Computed values

At the DFT-PBE level, spinel MgTi2O4 shows a DOS within ~0.4 eV of EF of 0.560 states/eV per atom, a spin polarization near EF of 17.83 % and a maximum site-projected spin moment of 0.283 μB. At the DFT-PBEsol level, ordered Sc0.75Ga0.25N (Pmmm, No. 47) shows a Voigt–Reuss–Hill shear modulus of 141.9 GPa, a Hill Young's modulus EH of 348.4 GPa, a Poisson's ratio νH in the Hill approximation of 0.227, a longitudinal sound velocity vl (polycrystalline) of 8.947 km s⁻¹ and a vt (polycrystal) of 5.315 km s⁻¹. When unstrained MgMnGe (P4/nmm) is measured, the volume is 17.21 Å³/atom (diffraction). At the DFT-PBE level, MgMnGe (P4/nmm) (-1.5% uniaxial strain along [001]) shows an atomic volume of 16.2 Å^3/atom. At the HSE06@PBE level, cubic K3Bi (Fm-3m) shows a computed smallest direct gap of 0.740 eV. At the MACE-MPA-0 (machine-learned potential) level, In3AsSb2 (I-4m2, No. 119) shows an E_f of -0.15 eV per atom. At the DFT-PBE level, a freestanding sheet of BiSbSe3 (in-plane strain: +2%, biaxial) shows an electron affinity of 5.32 eV. According to MACE-MPA-0 (machine-learned potential), KIn2CSb (P4mm, No. 99) (+3% equibiaxial strain in (001)) has an atomic volume of 29.9 Å^3/atom. According to DFT (LDA), LiPdGa2 (Fm-3m, No. 225) (external pressure of 10 GPa) has a minimum optical phonon frequency ω_min at the Γ point (imaginary modes negative) of 184.9 cm-1. At the DFT-r2SCAN level, NiAl2 (P2_1/m, No. 11) (+2.25% shear deformation between [100] and [010]) shows a DOS within ~0.2 eV of EF of 0.426 states/eV per atom. According to optB88-vdW, ordered MoTe0.5S1.5 (Cm, No. 8) has a harmonic average of the effective mass of holes over crystal directions of 0.939 mₑ. At the PET-MAD-S 1.6+D3(BJ) (machine-learned potential) level, WMo3Se8 (P-6m2) (+1.5% shear strain between [0001] and [11-20]) shows a strain energy of 0.115 meV/atom and a shear stress component of 0.160 GPa. At the DFT-PBE level, TaSn (P6_3mc, No. 186) shows a DOS within ~0.2 eV of EF of 0.957 states/eV per atom. At the HSE06@PBE level, a freestanding sheet of As2Se3 (lattice parameters set to As2S3 values) shows a computed smallest direct gap of 2.170 eV. According to GFN1-xTB (tight binding), ordered GaP0.6As0.4 (R3m, No. 160) (remark: without LO-TO splitting) has an ω_max(Γ) of 336 cm-1. At the PET-MAD-S 1.6 (machine-learned potential) level, NbAsP (Cm, No. 8) (external pressure of 12 GPa) shows an atomic volume of 15.8 Å^3/atom. When PbTe (Fm-3m) is measured, the longitudinal speed of sound is 2910 m/s (300 K, ultrasonic pulse-echo), the transverse speed of sound is 1.61 km/s (rock-salt, ultrasonic) and the Debye temperature is 176.7 K (rock salt, 0 K, from elastic constants, ultrasonic wave velocity). According to SevenNet-0 (machine-learned potential), rock-salt PbTe (Fm-3m, No. 225) has a longitudinal sound velocity vl (polycrystalline) of 2.902 km s⁻¹, a vt (polycrystal) of 1.651 km s⁻¹ and a ΘD (elastic) of 166.4 K. At the CHGNet 0.3.0 (machine-learned potential) level, CrMoO6 (P4/mmm, No. 123) (remark: without LO-TO splitting) shows an ω_max(Γ) of 707 cm-1. Experiment gives Cu (Fm-3m) a volume of 11.60 Å³/atom (diffraction). According to DFT-r2SCAN, fcc Cu has an atomic volume of 11.4 Å^3/atom. According to DFT (LDA), NbReS2Se2 (P3m1, No. 156) (remark: doubtful: it includes the strain energy of another functional's geometry) has an E_f of -0.77 eV per atom. At the DFT-PBE level, CuInO2 (R3m, No. 160) (-0.75% strain applied along the [11-20] axis) shows an average Poisson strain of 0.353 %. According to DFT-PBE, Mg2MnGaAl2 (C2/m, No. 12) has a computed gap between occupied and unoccupied bands at the sampled k-points (may overestimate the band gap, reported as 0 below 0.1 eV) of 0.00 eV. Experimentally, NaI (rock salt, Fm-3m) at ambient pressure has a band gap of 5.9 eV (mostly low-temperature values). At the DFT-HSE06 level, NaI (Fm-3m) (at 2 GPa) shows a computed smallest direct gap of 4.997 eV. At the DFT-PBEsol level, SrPbSn2O6 (P4/mmm) shows an atomic volume of 13.4 Å^3/atom. According to DFT-PBEsol, AgCu2Br3 (I-4m2, No. 119) has a density of 5.517 g/cc, a mean nearest-neighbour distance of 2.458 Å, an a-axis lattice constant of 3.996 Å, a unit-cell parameter c of 17.90 Å and a mean Br-site bond distance (CN = 4) of 2.497 Å. According to HSE03, a freestanding sheet of SnBiSbTe4 (remark: doubtful) has an electron affinity of 4.42 eV. According to DFT-PBE, Ni2WSb (Fm-3m, No. 225) has an atomic volume of 14.5 Å^3/atom. At the DFT-PBE level, In2NAs (P3m1, No. 156) (+1.5% equibiaxial strain in (0001)) shows an atomic volume of 22.6 Å^3/atom. Measurements on Pd (Fm-3m) find a shear modulus of 43.44 GPa (fcc (A1)), a Young's modulus of 121 GPa (fcc, 293 K, dynamic), a C11 of 226.2 GPa (280 K) and a C12 of 173 GPa (fcc). At the DFT-PBE level, fcc Pd shows a DOS within ~0.2 eV of EF of 2.245 states/eV per atom, a Fermi-surface average of vF of 2.748 10⁵ m/s, a Voigt–Reuss–Hill shear modulus of 42.83 GPa, a Hill Young's modulus EH of 118.5 GPa, an elastic modulus C11 of 200.8 GPa and an elastic modulus C12 of 153.1 GPa. At the DFT (LDA) level, Ge2As2Te5 (P-3m1, No. 164) (+2.4% equibiaxial strain in (0001)) shows a minimum optical phonon frequency ω_min at the Γ point (imaginary modes negative) of -78.05 cm-1. At the DFT-PBE level, MnFe2Si (Fm-3m) shows a DOS within ~0.2 eV of EF of 0.996 states/eV per atom, a Fermi-surface average of vF of 1.323 10⁵ m/s, a spin polarization near EF of 98.39 % and a maximum site-projected spin moment of 2.396 μB. Experimentally, unstrained Li2W2O7 (P-1) has a volume of 12.26 Å³/atom (diffraction). According to DFT-PBEsol, Li2W2O7 (P-1, No. 2) (+2% equibiaxial strain in (001)) has an atomic volume of 12.6 Å^3/atom. According to DFT-PBEsol, ordered NiGe0.5Si0.5 (P2_1, No. 4) (-2.4% biaxial strain in (001), no Poisson relaxation) has a mean nearest-neighbour distance of 2.331 Å, a shortest center-to-vertex distance in the Ni coordination polyhedron of 2.308 Å and a longest Ni bond length in the first coordination shell of 2.867 Å.